Calculated properties

formula	symmetry	case	method	remark	result	experiment
Cs₃As₂Cl₉	P3̄m1, no. 164	substitutional potassium impurity at the cesium site (site 2 of 2), 11.1% K	HSE06	-	theoretical widest band gap in the vicinity of the Fermi level 3.435 eV; theoretical electronic gap between occupied and empty levels 3.435 eV	-
GeI2	P63mc	Au substituting for Ge, 1 in 8	B3PW91	-	theoretical widest band gap in the vicinity of the Fermi level 1.594 eV; theoretical electronic gap between occupied and empty levels 1.101 eV; net spin magnetisation per cell 1 μB; largest on-site spin moment 0.281 μB	undoped GeI2 (P-3m1): band gap 2.59 eV (optical measurement)
WMoS₄	-	neutral sulfur on the tungsten site in a sheet, 24-atom cell	rSCAN	doubtful	theoretical widest band gap in the vicinity of the Fermi level 0.587 eV	-
Na₂AcYSe₄	P2/m, no. 10	neutral missing selenium atom (next to 2 Ac, 3 Na and 1 Y), 32-atom cell	PBEsol	-	theoretical widest band gap in the vicinity of the Fermi level 1.577 eV; theoretical electronic gap between occupied and empty levels 0.000 eV	-
BiTeO₄	P1, no. 1	substitutional antimony impurity at the bismuth site (site 3 of 3), 1 in 8	DD-RSH-CAM	-	theoretical widest band gap in the vicinity of the Fermi level 4.109 eV; theoretical electronic gap between occupied and empty levels 4.109 eV	-
CaCrF₆	R3̄, no. 148	neutral missing fluorine atom, 32-atom cell	HSE06	doubtful	theoretical widest band gap in the vicinity of the Fermi level 1.837 eV	-
La₂PoH₄	R3̄m, no. 166	-	r2SCAN+D4	-	theoretical widest band gap in the vicinity of the Fermi level 1.846 eV; theoretical electronic gap between occupied and empty levels 1.846 eV	-
wurtz-stannite Ag₂CdGeS₄	-	substitutional tin impurity at the germanium site, 1 in 4	HISS	-	theoretical widest band gap in the vicinity of the Fermi level 2.282 eV; theoretical electronic gap between occupied and empty levels 2.282 eV	undoped Ag2CdGeS4 (Pna21): band gap 2.32 eV (UV/vis/NIR diffuse reflectance)
Ba2Sc2O5	P4/mmm	Sr substituting for Sc, 1 in 8	HSE06	-	theoretical widest band gap in the vicinity of the Fermi level 2.565 eV; theoretical electronic gap between occupied and empty levels 0.575 eV; net spin magnetisation per cell 1 μB; largest on-site spin moment 0.206 μB	-
Li₂SnGeS₄	Cm, no. 8	neutral tin interstitial, 32-atom cell	mTASK	-	theoretical widest band gap in the vicinity of the Fermi level 1.477 eV; theoretical electronic gap between occupied and empty levels 1.477 eV	-
Cd₃ZnS₂Se₂	P3m1, no. 156	substitutional bismuth impurity at the selenium site (next to 4 Cd), 1 in 8	HSE06	-	theoretical widest band gap in the vicinity of the Fermi level 0.251 eV; theoretical electronic gap between occupied and empty levels 0.000 eV	-
AcCN₂F	P2₁/m, no. 11	substitutional boron impurity at the carbon site, 1 in 6	HSE06	-	theoretical widest band gap in the vicinity of the Fermi level 3.434 eV; theoretical electronic gap between occupied and empty levels 1.196 eV; net spin magnetisation per cell 1 μB; largest on-site spin moment 0.318 μB	-
CsKZnSn	P2₁/m, no. 11	substitutional germanium impurity at the tin site, 1 in 8	HISS+SOC	-	theoretical widest band gap in the vicinity of the Fermi level 0.562 eV; theoretical electronic gap between occupied and empty levels 0.562 eV	-
Ca4Hf4O11	Pm	Y substituting for Hf (6-fold site), 1 in 8	PBEsol	-	theoretical widest band gap in the vicinity of the Fermi level 2.274 eV; theoretical electronic gap between occupied and empty levels 0.449 eV	-
Cs₆OTe₂	P3̄, no. 147	-	SCAN	-	theoretical widest band gap in the vicinity of the Fermi level 2.036 eV; theoretical electronic gap between occupied and empty levels 2.036 eV	-
Pb₅S₂Se₃	C2/m, no. 12	neutral copper interstitial, 30-atom cell	HSE06	-	theoretical widest band gap in the vicinity of the Fermi level 0.751 eV; theoretical electronic gap between occupied and empty levels 0.000 eV	-
Hg₂Zn₂STe₃	Cm, no. 8	substitutional cadmium impurity at the zinc site (next to 4 Te), 1 in 8	HSE06	-	theoretical widest band gap in the vicinity of the Fermi level 0.601 eV; theoretical electronic gap between occupied and empty levels 0.601 eV	-
Ti₅Pt₅Ge₃Si₂	Imm2, no. 44	-	HSE06	-	theoretical widest band gap in the vicinity of the Fermi level 1.658 eV; theoretical electronic gap between occupied and empty levels 1.658 eV	-
Mg₅SSe₄	Immm, no. 71	substitutional arsenic impurity at the sulfur site, 1 in 7	DD-RSH-CAM	doubtful	theoretical widest band gap in the vicinity of the Fermi level 1.444 eV	-
BaBiSe₃	P1̄, no. 2	neutral selenium on the bismuth site, 30-atom cell	HSE06	-	theoretical widest band gap in the vicinity of the Fermi level 1.050 eV; theoretical electronic gap between occupied and empty levels 0.000 eV	undoped BaBiSe3 (orthorhombic BaBiSe3 type, P212121): band gap 0.9 eV (powder, 300 K, diffuse reflectance)
ReOF₂	-	substitutional bismuth impurity at the rhenium site in a sheet, 1 in 8	HSE06	doubtful	theoretical widest band gap in the vicinity of the Fermi level 0.887 eV	-
RbC₂O₂	P1̄, no. 2	substitutional arsenic impurity at the carbon site, 1 in 12	HSE12	-	theoretical widest band gap in the vicinity of the Fermi level 2.101 eV; theoretical electronic gap between occupied and empty levels 1.821 eV; net spin magnetisation per cell 1 μB; largest on-site spin moment 0.184 μB	-
CdZnSi₂P₄	I4̄, no. 82	substitutional mercury impurity at the cadmium site, 1 in 5	AM05	-	theoretical widest band gap in the vicinity of the Fermi level 1.461 eV; theoretical electronic gap between occupied and empty levels 1.461 eV	-
Pb₅CdS₆	C2/m, no. 12	-	r2SCAN+SOC	-	theoretical widest band gap in the vicinity of the Fermi level 0.696 eV; theoretical electronic gap between occupied and empty levels 0.696 eV	-